First-principles data

Formula; Space group; Case; Method; Remark; Result; measured
Au2Al; Cmc21; -; HSE06 hybrid DFT; doubtful: it relaxed to a cell whose proportions differ from the given one's by over 8%; cell volume per atom 17 Å³ per atom; -
tetragonal Sr₃Sc₂Cu₂O₅Se₂; I4/mmm, No. 139; -; DFT (PBEsol); -; bulk elastic modulus 96 GPa; -
trigonal AgAlSe₂; P3m1, No. 156; -; AFQMC; -; crystal binding energy relative to isolated atoms 3.610 eV atom⁻¹; -
orthorhombic In₂Al₂NSb₃; Amm2, No. 38; -; rSCAN; doubtful: it includes the strain energy of another functional's geometry; ΔHf -0.2 eV atom⁻¹; -
rhombohedral TlAg₂InCl₆; R-3, No. 148; -; DFT (PBEsol); -; ΔHf -0.9 eV atom⁻¹; -
33R-SiC; -; (0001) biaxial strain, ε = -1.5%; HSE06 hybrid DFT; -; theoretical min. direct gap 4.121 eV; unstrained SiC (cubic, F-43m): smallest direct gap = 6.0 eV (300 K)
tetragonal ZnZrNi₂; P4/mmm, No. 123; -; TPSS; -; "electronic density of states near the Fermi level (within about 0.2 eV) 0.744 states/eV per atom; Fermi velocity averaged over the Fermi surface 3.448 10⁵ m/s"; -
rhombohedral BaPdZn₂; R-3m, No. 166; -; DFT-LDA; -; cell volume per atom 22 Å³ per atom; -
tetragonal CsK₂OCl; P4/mbm, No. 127; -; DFT (PBEsol); without LO-TO splitting; maximum zone-center phonon frequency (no LO-TO splitting) 270 cm-1; -
rhombohedral SrCO₃; R3m, No. 160; +2% [1-100] uniaxial strain; r²SCAN+D3(BJ)-ATM; -; cell volume per atom 13 Å³ per atom; unstrained SrCO3 (Pnma): volume = 12.95 Å³/atom (diffraction)
FeTaF6; Fm-3m; +2% uniaxial strain along [001]; r2SCAN meta-GGA; -; theoretical Eg 0.0 eV; -
SrRh3Zn2; P6/mmm; -; HISS; -; theoretical Eg 0.0 eV; -
AgSbS3; Cmcm; -; MACE-MPA-0 (machine-learned potential); -; ΔHf 0.0 eV atom⁻¹; -
orthorhombic MgTiAg₄; Cmmm, No. 65; -; rMS-RPBEl; doubtful: it includes the strain energy of another functional's geometry; ΔHf -0.1 eV atom⁻¹; -
hexagonal Ti₄GaSn; P-6m2, No. 187; -; r2SCAN meta-GGA; -; lowest q = 0 optical phonon frequency ν_opt (minus sign if imaginary) 84.89 cm-1; -
Ta3Al2; P4/mbm; -; HISS+SOC; -; theoretical Eg 0.0 eV; -
AgSeO3; P21/m; +4.5% biaxial strain in the (001) plane; HISS; without LO-TO splitting; maximum zone-center phonon frequency (no LO-TO splitting) 939 cm-1; -
Mo8SiGe3; P422; -; MACE-MPA-0 (machine-learned potential); -; cell volume per atom 15 Å³ per atom; -
tetragonal SnSSe; I4₁md, No. 109; +1.5% strain along [110], no Poisson relaxation; r2SCAN meta-GGA; -; theoretical min. direct gap 1.057 eV; -
trigonal LaAuAsH; P3m1, No. 156; -; r2SCAN meta-GGA; -; cell volume per atom 19 Å³ per atom; -
hexagonal Hf₆NiSb₂; P-62m, No. 189; -; DFT (PBEsol); without LO-TO splitting; maximum zone-center phonon frequency (no LO-TO splitting) 224 cm-1; -
monoclinic BiSbTe₂S; P2/m, No. 10; -; r²SCAN+D3(BJ); without LO-TO splitting; maximum zone-center phonon frequency (no LO-TO splitting) 213 cm-1; -
tetragonal La₂AsSe; P4/mmm, No. 123; -; DFT-LDA; without LO-TO splitting; maximum zone-center phonon frequency (no LO-TO splitting) 183 cm-1; -
cubic Au₆BSn₂; Fm-3m, No. 225; lattice fixed to that of Ni₆BSn₂; r2SCAN meta-GGA; -; "mean NN distance 2.119 Å; mean first-shell distance ⟨R⟩ for the Au site 1.962 Å"; -